Formula	Space group	experimental value	Method	Average volume per atom [Å³ per atom]
calcium neodymium tantalum nitride CaNd2Ta2N6	I4/mmm, No. 139	-	r2SCAN	14.5
scandium zirconium nitride ScZr3N4	Pm-3m, No. 221	-	r2SCAN	11.9
InTi4N3	P63/mmc	-	r2SCAN	11.8
K-Rh-Cd compound KRhCd3	Imma, No. 74	-	r2SCAN	27.6
discandium carbide (Sc2C)	P-3m1, No. 164	-	r2SCAN	18.0
Sr3RuO6	R-3	-	r²SCAN+U	15.8
scandium nickel germanide Sc3Ni4Ge4	Immm, No. 71	-	r2SCAN	14.9
BaAl4	I4/mmm	-	r2SCAN	23.6
V-Zn compound V3Zn	Cmmm, No. 65	-	PBEsol	13.0
Nd2Zr3O8Br2	Pbcn	-	r²SCAN+rVV10	16.5
Ti-Fe-Al compound TiFe14Al	Cmmm, No. 65	-	r2SCAN	12.0
B11 TiAg	P4/nmm	TiAg (P4/mmm): volume = 17.17 Å³/atom (diffraction)	r2SCAN	17.1
Rh6CuGa5	Cmmm	-	r2SCAN	13.3
LiSb3O4Cl2	Amm2, No. 38	-	r2SCAN	16.5
yttrium borate (YBO3)	R-3c, No. 167	YBO3 (Cmcm): volume = 10.89 Å³/atom (diffraction)	r2SCAN	11.9
TaGa3	I4/mmm	volume = 16.05 Å³/atom (diffraction)	r2SCAN	15.6
ordered Mg0.5Hg0.5Se	I-42d, No. 122	-	r²SCAN+rVV10	27.4
strontium copper tin oxide SrCu3Sn4O12	Im-3, No. 204	-	r²SCAN+U	11.4
SnTl2Sb2S6	P-3, No. 147	-	r²SCAN+rVV10	26.8
Ge3Te4	R-3m	-	rev-vdW-DF2	27.6
Ti-Tc-Hg compound Ti2TcHg	P4/mmm, No. 123	-	r2SCAN	16.6
MnTl2GeTe4	I-42m, No. 121	volume = 30.70 Å³/atom (175 K, diffraction)	r²SCAN+rVV10	31.1
CaSnSe2	P4/mmm	-	r²SCAN+rVV10	26.4
barium cadmium ruthenium oxide Ba2CdRuO6	C2/m, No. 12	-	r2SCAN	14.3
FeLiOF2	C2/c, No. 15	-	r²SCAN+U	10.9
PaCF	C2/m, No. 12	-	r2SCAN	14.2
orthorhombic vanadium pentoxide	Pmmn, No. 59	volume = 12.65 Å³/atom (diffraction)	r²SCAN+U	12.8
copper iron oxide Cu5FeO8	P-1, No. 2	-	r²SCAN+U	11.0
Mn-Fe compound MnFe7	Im-3m, No. 229	-	r2SCAN	12.1
zirconium nickel germanide Zr2NiGe	P2_1/m, No. 11	-	r2SCAN	17.9
rock salt sodium chloride	Fm-3m, No. 225	volume = 22.43 Å³/atom (diffraction)	r2SCAN	22.1
PbZrS3	Pnma	volume = 23.63 Å³/atom (diffraction)	HSE06+D3	22.5